Calculated properties

Experimentally, Ga0.2In0.8N (alloy, P63mc) has a band gap of 0.98 eV (film, 10 K, photoluminescence). When In4GaN5 [I-4] is calculated with HSE06, the calculated energy band gap is 0.89 eV. In experiments on unstrained Cs2TeBr6 (Fm-3m), the optical gap is 2.68 eV (powder, UV-visible absorption). We ran r²SCAN0 on vacancy-ordered double perovskite Cs2TeBr6 [Fm-3m] (-0.75% uniaxial strain along [001]) and found that its calculated energy band gap is 3.58 eV. We ran r2SCAN on CoNb [Pm-3m] (at the lattice parameters of CoV) and found that its calculated energy band gap is 0.00 eV. We ran HSE06 on Cu2ZnGeTe4 [I-42m] (+1% equibiaxial strain in (110), other strain components zero) and found that its calculated energy band gap is 0.30 eV. When C4N5Se3 [P-1] is calculated with HSE06+D3(BJ), the calculated energy band gap is 0.00 eV. When TiTe3 [P4/mmm] (at the lattice parameters of SnTe3) is calculated with PBEsol, the calculated energy band gap is 0.00 eV. When MoCr4Al [F-43m] is calculated with HSE06, the calculated energy band gap is 0.00 eV. We ran HSE06 on LaCuPb [P63mc] (+1.5% biaxial strain in the (10-10) plane) and found that its calculated energy band gap is 0.00 eV. When MgZn5S4Se2 [P3m1] (at a pressure of 3 GPa) is calculated with r2SCAN, the calculated energy band gap is 2.36 eV. When MgY2Ni4Si3 [P-4m2] (+1.5% biaxial strain in the (110) plane) is calculated with PBEsol+SOC, the calculated energy band gap is 0.00 eV. When ZnInAsTe [R3m] is calculated with PBEsol, the calculated energy band gap is 0.23 eV. We ran PBEsol+D3(BJ) on BeCd5S4Te2 [P3m1] and found that its calculated energy band gap is 0.00 eV. When PdIn2F5 [P4/mmm] is calculated with PBEsol+DMFT, the calculated energy band gap is 0.00 eV. We ran PBEsol on InGaSbAs [Cm] and found that its calculated energy band gap is 0.00 eV. We ran HSE06 on SrAg2Ga3 [P6/mmm] and found that its calculated energy band gap is 0.00 eV. When C15H10O2 [P-1] (at a pressure of 1 GPa) is calculated with GW (G0W0 from r²SCAN), the calculated energy band gap is 3.38 eV. We ran HSE06 on ZrMoSi2C4 [P3m1] and found that its calculated energy band gap is 0.00 eV. We ran LAK on CuCd2GaTe4 [I-42m] and found that its calculated energy band gap is 0.96 eV. We ran DD-r²SCANH on LuAl2GaN4 [Cmmm] and found that its calculated energy band gap is 3.78 eV. We ran LDA on CO2 [Pnma] (at a pressure of 2 GPa) and found that its calculated energy band gap is 6.49 eV. We ran PBEsol on PdNi6Co2In3 [P3m1] and found that its calculated energy band gap is 0.00 eV. As measured, unstrained SiC (4H, P63mc) has a band gap of 3.3 eV (approximate). We ran DD-r²SCANH on 21H-SiC (+2% (0001) biaxial strain) and found that its calculated energy band gap is 2.71 eV. We ran HSE06 on Fe3Ir5 [P2/m] and found that its calculated energy band gap is 0.00 eV. We ran r2SCAN on Au3Mg4 [I4/mmm] (+1.2% (110) biaxial strain) and found that its calculated energy band gap is 0.00 eV. When Ni3Rh3Al2 [Pmmm] is calculated with HSE06, the calculated energy band gap is 0.00 eV. When C12H6N2O2S [P2_1/c] (at a pressure of 2 GPa) is calculated with PBE0, the calculated energy band gap is 3.51 eV. When Cs2Rb2Cu2PAs [Pm] is calculated with PBEsol, the calculated energy band gap is 0.84 eV. We ran HSE06 on LiAgC2 [P-6m2] (+1.5% (0001) biaxial strain) and found that its calculated energy band gap is 2.56 eV. Experimentally, Ta2Al (P42/mnm) has a band gap of 0 eV (metallic, no gap). When sigma-Ta2Al [P4_2/mnm] is calculated with optPBE-vdW, the calculated energy band gap is 0.00 eV. Experiment gives unstrained LuC2 (I4/mmm) a band gap of 0 eV (a metal, no gap). When LuC2 [C2/c] (on the lattice of GdC2) is calculated with HSE06, the calculated energy band gap is 0.00 eV. When C6H6FNO [P2_1] is calculated with HSE06+D3(BJ), the calculated energy band gap is 4.99 eV. When HfTi2NiSi4 [Pm] is calculated with WC, the calculated energy band gap is 0.00 eV.